the Boltzmann equation for a metal (on r²SCAN's electron-phonon coupling, with PBEsol's spin-orbit correction) predicts that orthorhombic tungsten semicarbide (space group No. 60) has a r2SCAN electron mean free path at 300 K, including any spin-orbit correction of 3.1 nm, a phonon-limited electrical resistivity at 300 K of 45.88 μΩ-cm, an electrical resistivity of a square nanowire 8 nm wide at 300 K (r2SCAN, with any SOC correction) of 51.8 μΩ-cm, a r2SCAN Drude scattering time τ of electrons at 300 K, including any SOC correction of 5.7 fs, a maximum-to-minimum directional resistivity ratio from r2SCAN with any spin-orbit coupling correction of 1.55 and a ρ_ph(300 K) along the best-conducting direction (r2SCAN, SOC-corrected where applicable) of 39.65 μΩ-cm. Experiment gives W2C (Pbcn) a resistivity of 76 μΩ cm (orthorhombic).
r2SCAN gives orthorhombic Al2CTe (space group No. 33) a shear modulus G of 59 GPa and a Young's modulus of 147 GPa.
r²SCAN+rVV10 predicts that cubic Hf4CuS8 (space group No. 216) has a calculated band gap of 0.0 eV.
DD-r²SCANH with spin-orbit coupling gives RbCuHfS3 (space group Cmcm) a calculated band gap of 1.9 eV. When RbCuHfS3 (Cmcm) is measured, the band gap is 1.7 eV (powder, diffuse reflectance).
r2SCAN gives cubic Pd6CeO8 (space group No. 225) a shear modulus G of 33 GPa and a Young's modulus of 92 GPa.
r2SCAN gives monoclinic Be2TeO5 (space group No. 15) a net spin moment of 0.0 μB per atom.
HSE06 predicts that orthorhombic CoTmCsS3 (space group No. 63) (remark: 4f levels left out) has a calculated minimum direct band gap of 2.54 eV.
r2SCAN gives the β-tellurium trioxide(01-12) surface a surface energy σ of 1.4 J/m2.
r2SCAN gives rhombohedral Sn4YLa3O14 (space group No. 166) (temperature: 300) a lattice contribution to the thermal conductivity at 300 K, maximized over direction (Boltzmann equation, r2SCAN functional) of 1.96 W/m·K, a r2SCAN-BTE orientationally averaged lattice thermal conductivity at 300 K in the isotopically pure limit of 1.95 W/m·K, a four-phonon contribution to the total scattering rate of heat-carrying phonons at 300 K (BTE, r2SCAN) of 22.0 %, a phonon MFP at 50% of cumulative κ_L at 300 K from the Boltzmann transport equation with r2SCAN of 5.9 nm, an a-axis lattice thermal conductivity at 300 K (r2SCAN, phonon BTE) of 1.96 W/m·K and a lattice contribution to the thermal conductivity along b at 300 K (Boltzmann transport, r2SCAN meta-GGA) of 1.96 W/m·K.
r2SCAN gives orthorhombic Cu7Ge (space group No. 31) a net spin moment of 0.0 μB per atom.
r²SCAN with the gap of HSE06, with independent particles predicts that tellurite (tellurium dioxide) has an Im(ñ) of the film at 532 nm of 0.00 and a Re(ñ) of the film at 532 nm of 2.28.
r2SCAN predicts that ZrCuSiAs-type LaMnAsO (space group P4/nmm) has a density ρ of 6.15 g/cm3, an energy relative to competing phases of -174 meV per atom and a cohesive energy per atom of 5.42 eV atom⁻¹.
r²SCAN+U predicts that tetragonal SnCr2O6 (space group No. 136) has a density ρ of 5.69 g/cm3, an energy relative to competing phases of 73 meV per atom and a DOS at the Fermi level of 0.10 per eV per atom.
r²SCAN+rVV10 predicts that tetragonal Cs3As6P (space group No. 76) has a density ρ of 3.95 g/cm3, an energy relative to competing phases of 11 meV per atom and a cohesive energy per atom of 2.92 eV atom⁻¹.
r2SCAN predicts that W2ReTc (space group Fm-3m) has a formation energy per atom of 0.1 eV atom⁻¹.
r2SCAN gives rhombohedral BiDy3K4Se8 (space group No. 166) a density ρ of 5.25 g/cm3 and an energy relative to competing phases of 1 meV per atom.
r2SCAN predicts that hexagonal Zn2NiSr2As3 (space group No. 194) has a formation energy per atom of -0.8 eV atom⁻¹.
r²SCANh predicts that orthorhombic lanthanum niobate (space group No. 36) has a formation energy per atom of -3.4 eV atom⁻¹.
r²SCAN+rVV10 gives trigonal Cu2BaGeSe4 (space group No. 152) a lattice contribution to the thermal conductivity at 300 K, maximized over direction (Boltzmann equation, r2SCAN functional) of 1.69 W/m·K.
r²SCAN+rVV10 gives tetragonal Bi2O7Se2 (space group No. 138) a formation energy per atom of -1.1 eV atom⁻¹.
r²SCAN+DMFT at 600 K with no U on the anions gives TlBiNiMnO6 (space group Pc) (double counting: following, bands: r2scan, kelvin: 600, wavelength: 633) a DMFT-calculated reflectivity R at λ = 633 nm of 29 %, an α(633 nm) from DMFT of 10.4 per μm, a threshold energy hν for an absorption coefficient of 5 per μm (insulator, DMFT) of 1.5 eV and a DMFT-calculated solar absorptivity of the insulator at a film thickness of 200 nm of 66 %.
HSE06 gives wurtzite cadmium selenide a calculated band gap of 1.5 eV. Experimentally, it has a band gap of 1.74 eV (hexagonal).
r2SCAN predicts that the cubic scandium mononitride(1 0 0) surface has an ionization potential (IP) of 3.7 eV.
r2SCAN predicts that the tetragonal BiSn6Ir5(1 1 2) surface (space group No. 107) has a surface energy σ of 1.2 J/m2.